First-principles data

Crystal & Symmetry & Case & Theory & Calculated bandgap energy [eV] & experiment \\
\hline
NaCuFeF6 & C2 & - & DFT-r2SCAN & 1.35 & - \\
Pb$_{2}$TeO$_{5}$ & C2/c & - & DFT-r2SCAN & 2.70 & - \\
Mo$_{3}$SI$_{4}$ & C2/m & non-spin-polarized & DFT-r2SCAN & 1.43 & - \\
YScO3 & R-3 & - & DFT-HSE06 & 6.21 & YScO3 (amorphous): band gap = 6.0 eV (film) \\
NbICl$_{3}$ & Imm2 & - & r²SCAN+rVV10 & 0.35 & - \\
Cs$_{2}$KAcI$_{6}$ & R3 & - & r²SCAN+rVV10 & 4.31 & - \\
InSBr & Pmn21 & - & DD-RSH-CAM with spin-orbit coupling & 3.62 & - \\
Sr$_{2}$MnReO$_{6}$ double perovskite & - & - & r²SCAN+rVV10 & 0.00 & - \\
Ra$_{3}$Ba$_{5}$Pb$_{4}$ & P$\bar{3}$m1 & - & DFT-HSE06 & 0.00 & - \\
Ir2P & Fm-3m & - & DFT-PBE & 0.00 & - \\
Na$_{3}$Ni$_{3}$PtO$_{8}$ & R$\bar{3}$ & - & r²SCAN+U & 0.27 & - \\
Zr7Be2Te2 & C2/m & no spin & DFT-r2SCAN & 0.00 & - \\
Tl3OI & R-3m & - & DFT-HSE06 & 1.55 & - \\
TeO$_{2}$ & P3$_{1}$21 & - & DD-RSH-CAM with spin-orbit coupling & 4.49 & TeO2 (α, P41212): optical gap = 3.75 eV \\
ZnCN$_{2}$ & R$\bar{3}$m & - & DFT-HSE06 & 3.48 & ZnCN2 (I-42d): band gap = 4.32 eV (indirect gap) \\
cubic BaZrO3 & Pm-3m & - & DD-r²SCANH with spin-orbit coupling & 5.57 & band gap = 4.97 eV (powder, 295 K, diffuse reflectance) \\
Cs6AuSbTe & P-6 & - & DFT-HSE06 & 0.89 & - \\
OsAsSe & P2$_{1}$/c & - & DFT-HSE06 & 1.60 & - \\
CoNbO4 & I41md & - & DFT-r2SCAN & 1.36 & - \\
Ba$_{4}$Fe$_{4}$O$_{9}$ & Cmm2 & - & r²SCAN+U & 1.71 & - \\
CuSO$_{4}$ & Cmcm & - & r²SCAN+rVV10 & 0.59 & - \\
Ag5PTe4 & Cmc21 & - & DFT-HSE06 & 0.71 & - \\
RbZnP & P6$_{3}$/mmc & - & LAK & 1.28 & - \\
URuPtGaSi & P4/nmm & - & DFT-r2SCAN & 0.00 & - \\
YNiPt$_{2}$ & P6$_{3}$/mmc & - & DFT-r2SCAN & 0.00 & - \\
Li$_{2}$Ir & P$\bar{3}$m1 & - & DFT-r2SCAN & 0.00 & - \\
wolframite-type MgWO$_{4}$ & P2/c & - & r²SCAN+U & 3.95 & band gap = 4.95 eV (77 K, excitation threshold of thermally stimulated luminescence) \\
CaSbO$_{2}$Cl & P2$_{1}$/m & - & an optimally tuned hybrid with spin-orbit coupling & 5.62 & - \\
CsSnBSe3 & R3 & - & DFT-HSE06 & 1.63 & - \\
Cu4TiSe4 & P-43m & - & DFT-HSE06 & 2.13 & smallest direct gap = 1.35 eV (cubic, Cu-disordered, powder, UV-Vis spectrophotometry) \\
LiCd$_{2}$InS$_{4}$ & Cm & - & DFT-HSE06 & 2.36 & - \\
Sr$_{2}$CaBr$_{6}$ & Pnnm & - & DD-r²SCANH with spin-orbit coupling & 7.31 & - \\